formula & space group & experimental value & functional & result \\
\hline
half-Heusler TiNiSn & - & thermal conductivity 9 W/(m K) (half-Heusler, polycrystal, 298 K, approximate, total) & Boltzmann equation in the hybrid HSE06 & ratio of coherences' conductivity κ_C to total lattice thermal conductivity at 300 K (Boltzmann equation, HSE06) 0.00 %; κ_L,max/κ_L,min at 300 K (HSE06, BTE) 1.00; smallest principal value of the lattice thermal conductivity tensor at 300 K (HSE06) 17.9 W m-1 K-1; HSE06-BTE average phonon linewidth normalized by frequency at 300 K 0.60 %; average lattice thermal conductivity at 300 K from the Boltzmann transport equation (HSE06) 17.89 W m-1 K-1 \\
Na₄SnO₃ & Cc & - & Boltzmann equation in the hybrid HSE06 & ratio of coherences' conductivity κ_C to total lattice thermal conductivity at 300 K (Boltzmann equation, HSE06) 27.00 %; κ_L,max/κ_L,min at 300 K (HSE06, BTE) 1.57; smallest principal value of the lattice thermal conductivity tensor at 300 K (HSE06) 1.10 W m-1 K-1; HSE06-BTE average phonon linewidth normalized by frequency at 300 K 4.60 %; average lattice thermal conductivity at 300 K from the Boltzmann transport equation (HSE06) 1.43 W m-1 K-1 \\
Mn₅O₈ & C2/m & - & Boltzmann equation in the hybrid HSE06 & ratio of coherences' conductivity κ_C to total lattice thermal conductivity at 300 K (Boltzmann equation, HSE06) 2.53 %; HSE06-BTE average phonon linewidth normalized by frequency at 300 K 1.10 % \\
CuCo4InTe8 & F-43m & - & Boltzmann equation in the hybrid HSE06 & ratio of coherences' conductivity κ_C to total lattice thermal conductivity at 300 K (Boltzmann equation, HSE06) 2.27 %; average frequency-normalised phonon broadening at 300 K at the HSE06 level 0.8 % \\
Ga₂GeTe & I-42d & - & Boltzmann equation in the hybrid HSE06 & ratio of coherences' conductivity κ_C to total lattice thermal conductivity at 300 K (Boltzmann equation, HSE06) 1.00 %; κ_L,max/κ_L,min at 300 K (HSE06, BTE) 1.11; min. principal κ_L (300 K, BTE, HSE06) 8.81 W m-1 K-1; HSE06-BTE average phonon linewidth normalized by frequency at 300 K 1.00 %; κ_l,avg (HSE06, T = 300 K) 9.4 W m-1 K-1 \\
chalcopyrite MgGeP₂ & - & - & Boltzmann equation in the hybrid HSE06 & ratio of coherences' conductivity κ_C to total lattice thermal conductivity at 300 K (Boltzmann equation, HSE06) 0.88 %; κ_L,max/κ_L,min at 300 K (HSE06, BTE) 1.14; min. principal κ_L (300 K, BTE, HSE06) 23.21 W m-1 K-1; HSE06-BTE average phonon linewidth normalized by frequency at 300 K 0.67 %; κ_l,avg (HSE06, T = 300 K) 24.3 W m-1 K-1 \\
MgMnTi2O6 & R3 & - & Boltzmann equation in the hybrid HSE06 & ratio of coherences' conductivity κ_C to total lattice thermal conductivity at 300 K (Boltzmann equation, HSE06) 7.47 %; average frequency-normalised phonon broadening at 300 K at the HSE06 level 2.5 % \\
chalcopyrite CuGaS₂ & - & thermal conductivity 9.3 W/(m K) (295 K) & Boltzmann equation in the hybrid HSE06 & ratio of coherences' conductivity κ_C to total lattice thermal conductivity at 300 K (Boltzmann equation, HSE06) 2.00 %; κ_L,max/κ_L,min at 300 K (HSE06, BTE) 1.13; min. principal κ_L (300 K, BTE, HSE06) 8.99 W m-1 K-1; HSE06-BTE average phonon linewidth normalized by frequency at 300 K 3.30 %; κ_l,avg (HSE06, T = 300 K) 9.39 W m-1 K-1 \\
LaZn₃As₃ & Pnma & - & Boltzmann equation in the hybrid HSE06 & ratio of coherences' conductivity κ_C to total lattice thermal conductivity at 300 K (Boltzmann equation, HSE06) 14.00 %; κ_L,max/κ_L,min at 300 K (HSE06, BTE) 2.20; min. principal κ_L (300 K, BTE, HSE06) 1.18 W m-1 K-1; HSE06-BTE average phonon linewidth normalized by frequency at 300 K 2.80 %; average lattice thermal conductivity at 300 K from the Boltzmann transport equation (HSE06) 1.75 W m-1 K-1; κ_l,avg (HSE06, T = 300 K, grain size 20 nm) 0.920 W m-1 K-1 \\
BaYCuSe₃ & Cmcm & - & Boltzmann equation in the hybrid HSE06 & ratio of coherences' conductivity κ_C to total lattice thermal conductivity at 300 K (Boltzmann equation, HSE06) 8.41 %; κ_L,max/κ_L,min at 300 K (HSE06, BTE) 2.27; min. principal κ_L (300 K, BTE, HSE06) 1.17 W m-1 K-1; HSE06-BTE average phonon linewidth normalized by frequency at 300 K 2.53 %; κ_l,avg (HSE06, T = 300 K) 1.7 W m-1 K-1 \\
BeCdGe₂As₄ & I-42m & - & Boltzmann equation in the hybrid HSE06 & ratio of coherences' conductivity κ_C to total lattice thermal conductivity at 300 K (Boltzmann equation, HSE06) 0.00 %; κ_L,max/κ_L,min at 300 K (HSE06, BTE) 1.41; min. principal κ_L (300 K, BTE, HSE06) 13.62 W m-1 K-1; HSE06-BTE average phonon linewidth normalized by frequency at 300 K 0.50 %; κ_l,avg (HSE06, T = 300 K) 17.34 W m-1 K-1 \\
columbite-type CaNb₂O₆ & - & - & Boltzmann equation in the hybrid HSE06 & ratio of coherences' conductivity κ_C to total lattice thermal conductivity at 300 K (Boltzmann equation, HSE06) 15.31 %; κ_L,max/κ_L,min at 300 K (HSE06, BTE) 1.95; smallest principal value of the lattice thermal conductivity tensor at 300 K (HSE06) 2.86 W m-1 K-1; HSE06-BTE average phonon linewidth normalized by frequency at 300 K 2.13 %; average lattice thermal conductivity at 300 K from the Boltzmann transport equation (HSE06) 3.79 W m-1 K-1 \\
Lu₂BeO₄ & Pnma & - & Boltzmann equation in the hybrid HSE06 & ratio of coherences' conductivity κ_C to total lattice thermal conductivity at 300 K (Boltzmann equation, HSE06) 18.95 %; average frequency-normalised phonon broadening at 300 K at the HSE06 level 6.8 %; average lattice thermal conductivity at 300 K from the Boltzmann transport equation (HSE06) 2.55 W m-1 K-1 \\
chalcopyrite ZnSiAs₂ & - & thermal conductivity 14 W/(m K) (298 K) & Boltzmann equation in the hybrid HSE06 & ratio of coherences' conductivity κ_C to total lattice thermal conductivity at 300 K (Boltzmann equation, HSE06) 0.75 %; κ_L,max/κ_L,min at 300 K (HSE06, BTE) 1.02; min. principal κ_L (300 K, BTE, HSE06) 20.75 W m-1 K-1; HSE06-BTE average phonon linewidth normalized by frequency at 300 K 0.48 %; average lattice thermal conductivity at 300 K from the Boltzmann transport equation (HSE06) 21.09 W m-1 K-1; κ_l,avg (HSE06, T = 300 K, grain size 20 nm) 3.6 W m-1 K-1 \\
zircon-type GdVO₄ & - & - & Boltzmann equation in the hybrid HSE06 & ratio of coherences' conductivity κ_C to total lattice thermal conductivity at 300 K (Boltzmann equation, HSE06) 5.00 %; average frequency-normalised phonon broadening at 300 K at the HSE06 level 1.9 % \\
LuAP (LuAlO₃) & - & thermal conductivity 11 W/(m K) (perovskite, single crystal, undoped, approximate literature average) & Boltzmann equation in the hybrid HSE06 & ratio of coherences' conductivity κ_C to total lattice thermal conductivity at 300 K (Boltzmann equation, HSE06) 4.93 %; κ_L,max/κ_L,min at 300 K (HSE06, BTE) 1.13; min. principal κ_L (300 K, BTE, HSE06) 9.78 W m-1 K-1; HSE06-BTE average phonon linewidth normalized by frequency at 300 K 1.45 %; average lattice thermal conductivity at 300 K from the Boltzmann transport equation (HSE06) 10.59 W m-1 K-1; κ_l,avg (HSE06, T = 300 K, grain size 20 nm) 3.74 W m-1 K-1 \\
Ba₃Cu₂O₅ & Immm & - & Boltzmann equation in the hybrid HSE06 & ratio of coherences' conductivity κ_C to total lattice thermal conductivity at 300 K (Boltzmann equation, HSE06) 8.06 %; average frequency-normalised phonon broadening at 300 K at the HSE06 level 3.5 % \\
Gd2ZnTiO6 & P21/c & - & Boltzmann equation in the hybrid HSE06 & ratio of coherences' conductivity κ_C to total lattice thermal conductivity at 300 K (Boltzmann equation, HSE06) 15.23 %; HSE06-BTE average phonon linewidth normalized by frequency at 300 K 3.74 % \\
pyrochlore Nd₂Pt₂O₇ & - & - & Boltzmann equation in the hybrid HSE06 & ratio of coherences' conductivity κ_C to total lattice thermal conductivity at 300 K (Boltzmann equation, HSE06) 3.27 %; κ_L,max/κ_L,min at 300 K (HSE06, BTE) 1.00; min. principal κ_L (300 K, BTE, HSE06) 14.25 W m-1 K-1; average frequency-normalised phonon broadening at 300 K at the HSE06 level 1.5 %; κ_l,avg (HSE06, T = 300 K) 14.25 W m-1 K-1 \\
Mn₃Ga₂O₈ & C2/m & - & Boltzmann equation in the hybrid HSE06 & ratio of coherences' conductivity κ_C to total lattice thermal conductivity at 300 K (Boltzmann equation, HSE06) 4.09 %; average frequency-normalised phonon broadening at 300 K at the HSE06 level 1.7 % \\
SNAS (Sr₃Al₃NbSi₂O₁₄) & - & - & Boltzmann equation in the hybrid HSE06 & ratio of coherences' conductivity κ_C to total lattice thermal conductivity at 300 K (Boltzmann equation, HSE06) 23.16 %; κ_L,max/κ_L,min at 300 K (HSE06, BTE) 1.45; min. principal κ_L (300 K, BTE, HSE06) 2.16 W m-1 K-1; average frequency-normalised phonon broadening at 300 K at the HSE06 level 2.3 %; average lattice thermal conductivity at 300 K from the Boltzmann transport equation (HSE06) 2.49 W m-1 K-1 \\
spinel Ni₂GeO₄ & - & - & Boltzmann equation in the hybrid HSE06 & ratio of coherences' conductivity κ_C to total lattice thermal conductivity at 300 K (Boltzmann equation, HSE06) 2.00 %; HSE06-BTE average phonon linewidth normalized by frequency at 300 K 1.10 % \\
stannite-type CuZn₂InSe₄ & - & - & Boltzmann equation in the hybrid HSE06 & ratio of coherences' conductivity κ_C to total lattice thermal conductivity at 300 K (Boltzmann equation, HSE06) 1.90 %; κ_L,max/κ_L,min at 300 K (HSE06, BTE) 1.04; min. principal κ_L (300 K, BTE, HSE06) 7.75 W m-1 K-1; HSE06-BTE average phonon linewidth normalized by frequency at 300 K 1.71 %; κ_l,avg (HSE06, T = 300 K) 7.85 W m-1 K-1 \\
KPt₂Se₃ & R-3m & - & Boltzmann equation in the hybrid HSE06 & ratio of coherences' conductivity κ_C to total lattice thermal conductivity at 300 K (Boltzmann equation, HSE06) 4.33 %; κ_L,max/κ_L,min at 300 K (HSE06, BTE) 8.27; min. principal κ_L (300 K, BTE, HSE06) 0.45 W m-1 K-1; HSE06-BTE average phonon linewidth normalized by frequency at 300 K 1.35 %; κ_l,avg (HSE06, T = 300 K) 2.61 W m-1 K-1 \\